DFT results

Calculations on Ag2MnSnS4 (I-42m) (+2% biaxial strain in the (001) plane, other dimensions held) with MACE-MPA-0 (machine-learned potential) yield a strain energy E_s of 6.255 meV/atom and a mean in-plane stress σ_∥ (positive = tensile) of 1.986 GPa.
Calculations on W4GaS8 (F-43m) (+1.5% biaxial strain in the (001) plane, other dimensions held) with DFT-PBE yield a mean nearest-neighbour distance of 2.361 Å, a minimum first-shell distance around S of 2.353 Å and a longest S–neighbour distance in the first coordination sphere of 2.637 Å.
With DFT (LDA), we obtain for ScGe2SbTe5 (P3m1) (+1.5% shear strain between [11-20] and [0001]) a calculated energy gap of 0.38 eV.
Calculations on BaAg2GeS4 (I-42m) (+3% biaxial strain in the (001) plane) with DFT-PBEsol yield a strain energy E_s of 11.86 meV/atom and a mean in-plane stress σ_∥ (positive = tensile) of 2.844 GPa.
With HSEsol, we obtain for Sc2InN3 (Immm) a calculated energy gap of 2.19 eV.
Calculations on NaBiTe2 (Fdd2) with hybrid DFT (HSE06) yield a calculated lowest direct band-gap energy E_dir of 1.415 eV.
With rigid-ion Morse (force field), we obtain for Mg5ZnO6 (C2/m) (-1% biaxial strain in the (001) plane) a strain energy E_s of 2.062 meV/atom and a mean in-plane stress σ_∥ (positive = tensile) of -3.571 GPa.
Calculations on Ti3MoN2 (Imm2) with DFT (LDA) yield a density of states N(E) averaged over approximately E_F ± 0.2 eV of 0.662 states/eV per atom.
With SevenNet-0 (machine-learned potential), we obtain for W2MoGe3Si3 (Cm) a volume per atom of 14.5 Å^3/atom.
Calculations on NiAg9 (P-6m2) with LAK (remark: doubtful: it includes the strain energy of another functional's geometry) yield a ΔE_f of 0.15 eV/atom.
With PET-OMat-S (machine-learned potential), we obtain for HfO2 (Pca21) (+2.4% uniaxial strain along [100], other dimensions held) a strain energy E_s of 6.036 meV/atom and a uniaxial stress (+ tensile, − compressive) of 6.414 GPa.
With MACE-MPA-0 (machine-learned potential), we obtain for TaP (I41md) (remark: without LO-TO splitting) a highest phonon wavenumber at q = 0 (without LO–TO splitting) of 335 cm-1. In the lab, it shows a highest zone-centre phonon of 410.9 cm⁻¹ (non-centrosymmetric body-centred tetragonal (NbAs type), single crystal, 300 K, polarized micro-Raman).
With PBE+U, we obtain for Sr2Co2SnO7 (P-421m) an a-axis lattice constant of 8.351 Å and a lattice constant c of 5.461 Å.
With DFT-PBEsol, we obtain for NbCo6Ge4Si2 (P-6m2) a volume per atom of 12.2 Å^3/atom.
Calculations on Ta2NbMoP4 (Pmm2) with PET-OMAD-S (machine-learned potential) (remark: without LO-TO splitting) yield a highest phonon wavenumber at q = 0 (without LO–TO splitting) of 409 cm-1.
Calculations on ordered Rb1.5K1.5AuO (P-4m2) with AM05 yield a calculated lowest direct band-gap energy E_dir of 0.168 eV.